Computed values

When Ar (solid, Fm-3m) at ambient pressure is measured, the band gap is 14.16 eV. We ran GW (G0W0 from r2SCAN) on hcp Ar (8 GPa) and found that its calculated direct gap Eg,dir is 13.65 eV.
We ran HSE06+D3 on monoclinic ordered Hf₀.₅Zr₀.₅S₂ (space group P2/m, no. 10) (uniaxial ε_[010] = -3%, ε⊥ = 0) and found that its calculated direct gap Eg,dir is 1.509 eV, its E(ε) − E(0) is 10.00 meV atom⁻¹ and its σ (uniaxial, tension positive) is -4.601 GPa.
When rhombohedral LaBiO₃ (space group R-3, no. 148) is calculated with rev-vdW-DF2, the calculated direct gap Eg,dir is 2.848 eV.
We ran PBEsol on monoclinic CaCdSn₃O₈ (space group Cm, no. 8) and found that its calculated direct gap Eg,dir is 2.050 eV.
We ran HSE06 on triclinic ordered Ag₂ZnSiSe₁.₅S₂.₅ (space group P1, no. 1) (uniaxial strain ∥ [100]: +1.5%) and found that its calculated direct gap Eg,dir is 2.615 eV.
We ran HSE06 on orthorhombic Pb₃O₄ (space group Pbam, no. 55) (+0.75% equibiaxial strain in (100)) and found that its calculated direct gap Eg,dir is 2.562 eV.
We ran MGGAC on rhombohedral ordered Sc₀.₂₅In₀.₅Al₀.₂₅N (space group R-3m, no. 166) and found that its calculated direct gap Eg,dir is 2.650 eV.
When hexagonal YHBr₂ (space group P6₃/mmc, no. 194) (+2.4% equibiaxial strain in (0001)) is calculated with B3PW91, the calculated direct gap Eg,dir is 4.836 eV.
In experiments on unstrained HgCdC4N4S4 (I-4), the band gap is 3.27 eV. When HgCdC4N4S4 (space group I-4) (+1.5% uniaxial strain along [100]) is calculated with SCAN0, the calculated direct gap Eg,dir is 4.609 eV.
We ran MS2 on RbLiSe (space group P4/nmm) and found that its calculated direct gap Eg,dir is 3.035 eV.
We ran r2SCAN on rhombohedral ordered MgS₀.₅Te₀.₅ (space group R3m, no. 160) and found that its calculated direct gap Eg,dir is 2.140 eV.
In the lab, unstrained TiS3 (P21/m) shows a band gap of 1.07 eV (optical absorption). We ran HSEsol on TiS3 (space group Cmcm) (+0.75% biaxial strain in the (010) plane) and found that its calculated direct gap Eg,dir is 0.967 eV.